compound & symmetry & theory & result & lab value \\
\hline
SnRuNb6 & Pm-3 & DFT (PBEsol) & Poisson's ratio (Hill average) 0.315; longitudinal speed of sound in a polycrystal 5.777 km/s; transverse speed of sound in a polycrystal 3.000 km/s; elastic Debye temperature 386.0 K & - \\
IrW3 & Pm-3n & DFT (r2SCAN) & Poisson's ratio (Hill average) 0.313; longitudinal speed of sound in a polycrystal 5.156 km/s; transverse speed of sound in a polycrystal 2.691 km/s; elastic Debye temperature 358.6 K & - \\
cubic K2SiH6 & Fm-3m & DFT (r2SCAN) & Poisson's ratio (Hill average) 0.246; longitudinal speed of sound in a polycrystal 4.893 km/s; transverse speed of sound in a polycrystal 2.839 km/s; elastic Debye temperature 399.8 K & - \\
AlCuIrNb & F-43m & hybrid DFT (HSE06) & Poisson's ratio (Hill average) 0.389 & - \\
AlLiCs2Cl6 & Fm-3m & DFT (PBEsol) & Poisson's ratio (Hill average) 0.281; longitudinal speed of sound in a polycrystal 3.504 km/s; transverse speed of sound in a polycrystal 1.933 km/s; elastic Debye temperature 219.9 K & - \\
Sc4As3Se & Pm-3m & DFT (PBEsol) & Poisson's ratio (Hill average) 0.236; longitudinal speed of sound in a polycrystal 5.849 km/s; transverse speed of sound in a polycrystal 3.437 km/s; elastic Debye temperature 419.8 K & - \\
Cu3PTe4 & P-43m & hybrid DFT (HSE06) & Poisson's ratio (Hill average) 0.323; longitudinal speed of sound in a polycrystal 3.809 km/s; transverse speed of sound in a polycrystal 1.950 km/s; elastic Debye temperature 219.9 K & - \\
TaRh2Ga & I4/mmm & DFT (PBEsol) & Poisson's ratio (Hill average) 0.352; longitudinal speed of sound in a polycrystal 5.195 km/s; transverse speed of sound in a polycrystal 2.483 km/s; elastic Debye temperature 341.2 K & - \\
WTl2Cl6 & Fm-3m & DFT (PBEsol) & Poisson's ratio (Hill average) 0.316; longitudinal speed of sound in a polycrystal 2.362 km/s; transverse speed of sound in a polycrystal 1.224 km/s; elastic Debye temperature 139.3 K & - \\
PtPdCo2Ni2 & Imm2 & DFT (PBEsol) & Poisson's ratio (Hill average) 0.333; longitudinal speed of sound in a polycrystal 5.258 km/s; transverse speed of sound in a polycrystal 2.631 km/s; elastic Debye temperature 383.9 K & - \\
ZrRuRhGa & F-43m & BEEF-vdW & Poisson's ratio (Hill average) 0.295; longitudinal speed of sound in a polycrystal 5.586 km/s; transverse speed of sound in a polycrystal 3.014 km/s; elastic Debye temperature 399.0 K & - \\
CuIrWNb & Pmm2 & DFT (PBEsol) & Poisson's ratio (Hill average) 0.360; longitudinal speed of sound in a polycrystal 5.012 km/s; transverse speed of sound in a polycrystal 2.345 km/s; elastic Debye temperature 321.6 K & - \\
Sc3CdO & Pm-3m & DFT (PBEsol) & Poisson's ratio (Hill average) 0.207; longitudinal speed of sound in a polycrystal 6.381 km/s; transverse speed of sound in a polycrystal 3.880 km/s; elastic Debye temperature 497.5 K & - \\
MoTiCN & Pmm2 & DFT (PBEsol) & Poisson's ratio (Hill average) 0.248; longitudinal speed of sound in a polycrystal 8.828 km/s; transverse speed of sound in a polycrystal 5.107 km/s; elastic Debye temperature 784.2 K & - \\
Sc6Mg2O & Fm-3m & DFT (r2SCAN) & Poisson's ratio (Hill average) 0.228; longitudinal speed of sound in a polycrystal 6.508 km/s; transverse speed of sound in a polycrystal 3.863 km/s; elastic Debye temperature 461.9 K & - \\
ZnPbSeTe & Cc & DFT (r2SCAN) & Poisson's ratio (Hill average) 0.342; longitudinal speed of sound in a polycrystal 2.605 km/s; transverse speed of sound in a polycrystal 1.277 km/s; elastic Debye temperature 137.1 K & - \\
Sc2CdO4 & Fd-3m & MACE-MPA-0+D3(BJ) (machine-learned potential) & Poisson's ratio (Hill average) 0.342; longitudinal speed of sound in a polycrystal 6.607 km/s; transverse speed of sound in a polycrystal 3.239 km/s; elastic Debye temperature 460.3 K & - \\
MoTiNb2 & C2/m & DFT (PBEsol) & Poisson's ratio (Hill average) 0.389; longitudinal speed of sound in a polycrystal 5.434 km/s; transverse speed of sound in a polycrystal 2.318 km/s; elastic Debye temperature 306.5 K & MoTiNb2 (alloy, Im-3m): Debye temperature 322 K (calorimetric, T^3 term of low-temperature heat capacity) \\
In2MoTi3 & P4/mmm & DFT (PBEsol) & Poisson's ratio (Hill average) 0.302; longitudinal speed of sound in a polycrystal 5.225 km/s; transverse speed of sound in a polycrystal 2.782 km/s; elastic Debye temperature 356.4 K & - \\
TiRuIrAl & F-43m & rev-vdW-DF2 & Poisson's ratio (Hill average) 0.252; longitudinal speed of sound in a polycrystal 6.204 km/s; transverse speed of sound in a polycrystal 3.571 km/s; elastic Debye temperature 489.7 K & - \\
Ta3Te & Pm-3n & DFT (PBEsol) & Poisson's ratio (Hill average) 0.297; longitudinal speed of sound in a polycrystal 4.538 km/s; transverse speed of sound in a polycrystal 2.437 km/s; elastic Debye temperature 308.9 K & - \\
Hf4CO3 & Pm-3m & DFT (PBEsol) & Poisson's ratio (Hill average) 0.343; longitudinal speed of sound in a polycrystal 4.940 km/s; transverse speed of sound in a polycrystal 2.414 km/s; elastic Debye temperature 355.8 K & - \\
OsNbAs & F-43m & DFT (PBEsol) & Poisson's ratio (Hill average) 0.346; longitudinal speed of sound in a polycrystal 5.278 km/s; transverse speed of sound in a polycrystal 2.560 km/s; elastic Debye temperature 329.1 K & - \\
ScNi & Pm-3m & PET-OMAD-S (machine-learned potential) & Poisson's ratio (Hill average) 0.315; longitudinal speed of sound in a polycrystal 5.528 km/s; transverse speed of sound in a polycrystal 2.872 km/s; elastic Debye temperature 386.3 K & - \\